Q: What does r²SCAN give for Sr3TiO5 (P4/mmm) (no spin)?
A: The density is 4.94 g/cm³ and the cohesive energy is 5.94 eV/atom.

Q: What does r²SCAN+rVV10 give for MgSb4Te4 (R-3m)?
A: The shear modulus is 17 GPa and the Young's modulus is 43 GPa.

Q: What does r²SCAN give for chrysoberyl (Al2BeO4)?
A: The bulk modulus is 236 GPa.
Experimentally, Al2BeO4 (Pnma) has a bulk modulus of 242 GPa (high-pressure X-ray diffraction).

Q: What does r²SCAN give for the (001) surface of YCoRu (Imma)?
A: The work function is 3.24 eV.

Q: What does r²SCAN+rVV10 give for Y2VTe5 (yttrium vanadium telluride) (#166) (remark: the magnetic order is undecided)?
A: The largest atomic moment is 1.93 μB, the magnetisation is 0.07 T, the size of the spin polarisation at Fermi level is 44 % and the lead of parallel spins over the best other order is 0.0 meV per magnetic atom.

Task: estimate the HSE06 result for Rb6MgGe8 (rubidium magnesium germanide) (#42).
Answer: net moment 0.00 μB per atom

Task: estimate the r²SCAN+U result for Ni2MoO6 (nickel molybdenum oxide) (#60).
Answer: net moment 0.00 μB per atom

Task: estimate the r²SCAN+U result for CaYF5 (P21/c).
Answer: density 4.09 g/cm³

Q: What does r²SCAN give for Bi20Ag9CrNa10Cs40 (#2) (remark: the magnetic order is undecided)?
A: The largest atomic moment is 4.15 μB, the magnetisation is 0.02 T and the lead of parallel spins over the best other order is 0.0 meV per magnetic atom.

Q: What does r²SCAN+rVV10 give for B3 BeS?
A: The shear modulus is 70 GPa and the Young's modulus is 170 GPa.

Task: estimate the r²SCAN result for Mo3Ni2Si3 (molybdenum nickel silicide) (#63).
Answer: shear modulus 89 GPa and Young's modulus 237 GPa

Q: What does r²SCAN give for δ-Ni2Al3 (P-3m1)?
A: The energy of formation is -0.64 eV per atom.
Experiment gives Ni2Al3 (P-3m1) a formation enthalpy of -67.5 kcal/mol (298 K).

Q: What does r²SCAN give for SrRu2O4 (strontium ruthenium oxide) (#123)?
A: The net moment is 0.00 μB per atom.

Q: What does HSEsol give for Sr21Bi8Br18 (strontium bismuth bromide) (#225)?
A: The net moment is 0.00 μB per atom.

Q: What does r²SCAN+U give for YCrNbO6 (yttrium chromium niobium oxide) (#7)?
A: The energy of formation is -3.02 eV per atom.

Q: What does derived from diffusion Monte Carlo on cohesion (with LDA's fixed nodes) and from the RPA on formation and cohesion (on r²SCAN's orbitals) give for LiB2C5N (#38)?
A: The shortfall of the RPA's cohesive energy is 0.38 eV per atom.

Task: estimate the r²SCAN+U result for Fe21Ga7O40 (C2).
Answer: lead of parallel spins over the best other order -158 meV per magnetic atom

Task: estimate the r²SCAN+rVV10 result for MnS2 (Pnnm).
Answer: density 3.84 g/cm³, energy above competing phases 146 meV/atom, cohesive energy 3.86 eV/atom and states at Fermi level 0.25 per eV per atom
As measured, MnS2 (hauerite (pyrite type), Pa-3) has a density of 3.463 g/cm³ (natural mineral, specific gravity).

Q: What does PBEsol+DMFT at 600 K with a fixed double counting, paramagnetic give for Fe2Ru3RhSn2 (P-4m2) (double counting: fixed, kelvin: 600)?
A: The paramagnet's gap by DMFT is 0.0 eV, the paramagnet's largest lasting local moment along one axis by DMFT is 2.90 μB and the largest instantaneous local moment along one axis by DMFT is 3.03 μB.

Task: estimate the r²SCAN result for SrMnN2 (P-1).
Answer: volume 16.3 Å³ per atom

Q: What does r²SCAN give for Fe2SiO4 (#122)?
A: The energy of formation is -1.99 eV per atom.
In the lab, Fe2SiO4 (olivine, Pnma) shows a formation enthalpy of -1481.6 kJ/mol (298.15 K).

Task: estimate the r²SCAN+U result for ScCrF5 (P21/m).
Answer: energy of formation -3.58 eV per atom

Task: estimate the r²SCAN+rVV10 result for SnSe3 (P2).
Answer: net moment 0.00 μB per atom

Q: What does r²SCAN give for CrB-type ScSi?
A: The energy of formation is -0.87 eV per atom.